According to DFT (LDA), cinnabar-type CdTe has a volume per atom of 28.9 Å3/atom. Experimentally, CdTe (F-43m) has a volume of 34.01 Å³/atom (diffraction). At the PET-MAD-S 1.6+D3(BJ) (machine-learned potential) level, Hf2TiS3Se3 (Cm) (-0.75% biaxial strain in the (001) plane) shows a volume per atom of 22.3 Å3/atom. According to Tersoff (force field), SiGe (R-3m) (+1% uniaxial strain along [11-20]) has a volume per atom of 21.4 Å3/atom. According to PET-MAD-S 1.6 (machine-learned potential), K3NaS2O8 (P-3m1) (at 5 GPa) has a volume per atom of 13.0 Å3/atom. Measurements on K3NaS2O8 (P-3m1) at ambient pressure find a volume of 14.59 Å³/atom (diffraction). At the DFT-PBE level, HgZn3Te4 (P3m1) (+1.5% biaxial strain in the (11-20) plane) shows a volume per atom of 32.3 Å3/atom. According to PET-OMAD-S (machine-learned potential), hexagonal GePd$_2$ ((0001) in-plane biaxial strain of +3%) has a volume per atom of 14.7 Å3/atom. At the DFT-PBE level, antifluorite Mg$_2$Pb shows a volume per atom of 27.5 Å3/atom. In the lab, it shows a volume of 26.62 Å³/atom (diffraction). At the DFT-PBEsol level, GaN$_4$Sc$_3$ (P$\bar{6}$m2, #187) shows a volume per atom of 12.7 Å3/atom. At the DFT-PBEsol level, Ge$_4$SiSn$_3$ (P3m1, #156) ((11$\bar{2}$0) in-plane biaxial strain of -3.6%) shows a volume per atom of 25.5 Å3/atom. According to DFT-PBEsol, Ga$_2$La (P6/mmm, #191) has a volume per atom of 23.3 Å3/atom. As measured, Ga2La (P6/mmm) has a volume of 23.72 Å³/atom (293 K, diffraction). According to rigid-ion Morse (force field), MgZn7O8 (P3m1) has a volume per atom of 11.7 Å3/atom. According to GFN1-xTB (tight binding), SnGe (I-4m2) (-1% uniaxial strain along [110]) has a volume per atom of 19.9 Å3/atom. At the PET-OMAD-S (machine-learned potential) level, Zn8S7Se (P3m1) shows a volume per atom of 19.6 Å3/atom. At the DFT-PBEsol level, As$_2$Co$_2$TiZr (P$\bar{4}$m2, #115) shows a volume per atom of 15.1 Å3/atom. According to DFT-PBE, InBNP (P3m1) has a volume per atom of 14.1 Å3/atom. According to CHGNet 0.3.0+D3(BJ) (machine-learned potential), O$_6$Ta$_2$Zn (C2/m, #12) has a volume per atom of 12.3 Å3/atom. As measured, O6Ta2Zn (Pbcn) has a volume of 11.32 Å³/atom (diffraction). At the DFT (LDA) level, I$_2$PPbY (P$\bar{6}$m2, #187) (under 6 GPa) shows a volume per atom of 32.6 Å3/atom. At the rev-vdW-DF2 level, Co2PCl (R3m) shows a volume per atom of 16.5 Å3/atom. At the PET-MAD-S 1.6 (machine-learned potential) level, Al$_2$N$_3$Y (Cm, #8) shows a volume per atom of 12.4 Å3/atom. At the GFN1-xTB (tight binding) level, CoIrNi$_2$Si$_4$ (Pm, #6) ((001) in-plane biaxial strain of +1.5%) (remark: doubtful: it relaxed to a cell whose proportions differ from the given one's by over 8%) shows a volume per atom of 14.0 Å3/atom. According to r2SCAN+D3(BJ), HfS$_3$Se$_3$Zr$_2$ (P3m1, #156) (uniaxial strain ∥ [11$\bar{2}$0]: -1.5%) has a volume per atom of 23.7 Å3/atom. According to PBE+D3(BJ), MoS$_2$Se$_2$Sn (P3m1, #156) ((0001) in-plane biaxial strain of +0.8%) has a volume per atom of 20.9 Å3/atom. According to PBE+D3(BJ), In3GaSe4 (P3m1) (-1% biaxial strain in the (0001) plane) has a volume per atom of 27.8 Å3/atom. At the DFT-r2SCAN level, C$_2$NbSi (P3m1, #156) shows a volume per atom of 12.3 Å3/atom.